Calculated properties

Ti2Pt [I4/mmm, #139] by r2SCAN+SOC => atomic volume 16 Å^3/atom
Pt4NiCo5 [Cmmm, #65] by r²SCAN => atomic volume 13 Å^3/atom
Mg4AgCu [I422] by PET-OMat-S (machine-learned potential) => atomic volume 19 Å^3/atom
YGaGe [P3m1] by r²SCAN => atomic volume 21 Å^3/atom
Y3LaO6 [R-3] by r²SCAN => atomic volume 16 Å^3/atom
TiPt2Cu [P4/mmm, #123] by GGA-PBEsol => atomic volume 14 Å^3/atom
ScFe4As2 [P4_2/mnm, #136] by GGA-PBEsol => atomic volume 13 Å^3/atom
barium zincate [P3_121, #152] by HSE => atomic volume 17 Å^3/atom; vs observed: volume 17.00 Å³/atom (diffraction)